dimagnesium silicate (Fd$\bar{3}$m, no. 227), +2.4% [001] uniaxial strain; revPBE+D3(BJ); electron effective mass: 0.39 mₑ
AgBiS2 (R-3m); DFT-PBE; electron effective mass: 0.27 mₑ
berndtite (stannic sulfide) (P$\bar{3}$m1, no. 164), +0.5% isotropic strain within the (0001) plane; PBEsol+D3(BJ); electron effective mass: 0.36 mₑ
BeAl2C2 (P-3m1); WC; electron effective mass: 0.38 mₑ
MgAl2O4 spinel (Fd-3m), -4.5% biaxial strain in the (001) plane; DFT (LDA); electron effective mass: 0.39 mₑ
cubic zinc(II) sulfide; DFT-r2SCAN; electron effective mass: 0.20 mₑ; vs experiment: electron mass = 0.34 m_e (zincblende, average mass at zone centre)
RbN3 (P4/mmm), at 12 GPa; DFT-r2SCAN; electron effective mass: 0.57 mₑ
ZB indium monophosphide, -0.75% isotropic strain within the (001) plane; GLLB-SC; electron effective mass: 0.08 mₑ; vs experiment: unstrained InP (F-43m): electron mass = 0.079 m_e (interband magnetooptic transitions)
boron nitride (F$\bar{4}$3m, no. 216); GLLB-SC; electron effective mass: 0.39 mₑ
ordered Ga$_{0.5}$Al$_{0.5}$N (R3m, no. 160), +0.8% isotropic strain within the (0001) plane; DFT-PBEsol; electron effective mass: 0.22 mₑ
zinc-blende ZnSe (F$\bar{4}$3m, no. 216), -1% [001] uniaxial strain; DFT-PBE; electron effective mass: 0.09 mₑ; vs experiment: unstrained ZnSe (cubic, F-43m): electron mass = 0.16 m_e
ScYGaN$_{3}$ (P3m1, no. 156); DFT-PBE; electron effective mass: 0.36 mₑ
In$_{2}$AlP$_{2}$As (I$\bar{4}$m2, no. 119); DFT-PBEsol; electron effective mass: 0.08 mₑ
GaAlP2 (R3m); PBE+D3(BJ) (remark: doubtful); electron effective mass: 0.39 mₑ
magnesium metasilicate (R$\bar{3}$c, no. 167); DFT-PBEsol; electron effective mass: 0.36 mₑ
TiNiSi (F-43m); DFT-PBEsol; electron effective mass: 0.85 mₑ
ordered Mg$_{0.5}$Zn$_{0.5}$O (P$\bar{4}$m2, no. 115), +0.8% isotropic strain within the (100) plane; DFT-PBE; electron effective mass: 0.26 mₑ
zinc telluride (F$\bar{4}$3m, no. 216); MS2; electron effective mass: 0.10 mₑ; vs experiment: electron mass = 0.13 m_e
Cu$_{2}$SiO$_{3}$ (Cmc2$_{1}$, no. 36); DFT-PBEsol; electron effective mass: 0.72 mₑ
ZnGa2Se4 (I-4), on the lattice of ZnGa2S4; PBE+D4; electron effective mass: 0.16 mₑ
antifluorite dirubidium selenide (Fm$\bar{3}$m, no. 225), +2.4% isotropic strain within the (001) plane; DFT-PBE; electron effective mass: 0.32 mₑ
antifluorite disodium sulfide (Fm$\bar{3}$m, no. 225); PBE+D3(BJ); electron effective mass: 0.29 mₑ
NaLi$_{2}$Bi (Fm$\bar{3}$m, no. 225), lattice fixed to that of NaLi$_{2}$Sb; DFT (LDA); electron effective mass: 0.25 mₑ
AlBN$_{2}$ (R3m, no. 160), ε$_{biax}$ = +3% in the (0001) plane, all other strains zero; DFT-PBEsol; electron effective mass: 0.40 mₑ